Simulation summary

3R-WS2, two-dimensional structure, 4 layers thick by r²SCAN+rVV10 (remark: doubtful) => VBM depth below vacuum 5.09 eV; vs observed: WS2 (R3m): ionisation energy 5.74 eV (film, 1 layer)
cubic NbC (space group F-43m, cubic) by PBE => heat of formation -0.05 eV atom⁻¹; vs observed: NbC (fcc, Fm-3m): formation enthalpy -140.6 kJ/mol (298 K)
1T-TiS2 (space group P-3m1), neutral S vacancy, 27-atom cell by r²SCAN+D3(BJ) (remark: doubtful) => electronic density of states near the Fermi level (within about 0.4 eV) 0.348 states/eV per atom
monoclinic FeCoNi (space group P2/m, monoclinic), (001) face, 6.1 Å thick film by vdW-DF => calculated E_gap 0.00 eV
monoclinic Zn3Tl3Al2GaO12 (space group Cm, monoclinic) by RPBE+U => average electron effective mass 0.20 m0
WMo2S4Se2 (space group Cm) by HSE06@PBE => calculated E_gap 1.25 eV
CdZn3S2Se2 (space group P3m1) by Stillinger-Weber (force field) => arithmetic mean of the Voigt and Reuss shear moduli 31.73 GPa, Hill Young's modulus EH 83.28 GPa, elastic constant C11 118.4 GPa, elastic constant C12 53.41 GPa, elastic constant C13 49.44 GPa, elastic constant C33 123.6 GPa
baddeleyite-type HfO2, (010) face, 10.3 Å thick film by PET-OMat-S (machine-learned potential) => surface energy 2.45 J m-2
fully lithiated graphite (LiC6), (10-10) face, 7.5 Å thick film by r2SCAN (remark: doubtful: it includes the strain energy of another functional's geometry) => surface energy 4.03 J m-2
BiSbSeTe2, sheet by PBEsol (remark: doubtful) => VBM depth below vacuum 5.73 eV
1T-HfS2 (space group P-3m1, trigonal), two-dimensional structure, 3 layers thick by r2SCAN => average electron effective mass 0.47 m0
In5Al2GaP3Sb5 (space group Pm) by r2SCAN => mean separation ⟨d⟩ between gallium and its 4 closest neighbors 2.585 Å, mean separation ⟨d⟩ between aluminum and its 4 closest neighbors 2.596 Å
cubic C (space group Fd-3m, cubic), (111) face, H-capped slab of thickness 16.5 Å by PBE+D3(BJ) (remark: doubtful: it includes the strain energy of another functional's geometry) => γ (relative to bulk and molecular H2) -0.731 J m-2
trigonal ScAlN2 (space group P3m1, trigonal), V_Sc^0, 36-atom cell, μi = μi(pure element) by PET-OMat-S (machine-learned potential) => energy of formation 9.72 eV
tetragonal MgHfN2 (space group I-42d, tetragonal), (110) face, 3.4 Å thick film by HSE06@PBE => VBM depth below vacuum 4.75 eV
rhombohedral AgAlTe2 (space group R-3m, rhombohedral), V_Te^0, 52-atom cell, μi = μi(pure element) by r2SCAN => energy of formation 1.00 eV
orthorhombic Mg3Ag5 (space group C222, orthorhombic) by PET-OMAD-S (machine-learned potential) => heat of formation -0.19 eV atom⁻¹
Sn3SiGeC3 (space group P3m1) by PET-MAD-S 1.6 (machine-learned potential) (remark: doubtful: it includes the strain energy of another functional's geometry) => heat of formation 0.48 eV atom⁻¹
rhombohedral PdNi (space group R-3m, rhombohedral), (11-20) face, 4.0 Å thick film by EAM (force field) => surface energy 1.83 J m-2
orthorhombic TiVO4 (space group Cmmm, orthorhombic), (100) face, 9.7 Å thick film by PBE (remark: doubtful: it includes the strain energy of another functional's geometry) => surface energy 0.61 J m-2
Hf2Zr2AuCu (space group C2/m), (100) surface, 5.6 Å film by PBEsol => ⟨dNN⟩ 2.768 Å, slab thickness between the outermost nuclei 3.405 Å, min. internuclear distance 2.725 Å
delta-WN, (11-20) face, 10.0 Å thick film by PW91 (remark: doubtful: it includes the strain energy of another functional's geometry) => surface energy 1.72 J m-2
A15 Nb3Ge by vdW-DF-cx (remark: doubtful) => electronic density of states near the Fermi level (within about 0.4 eV) 1.043 states/eV per atom
In2GaAlAs2P2 (space group Pmm2) by PBE+D3 => V/N 24.4 Å^3/atom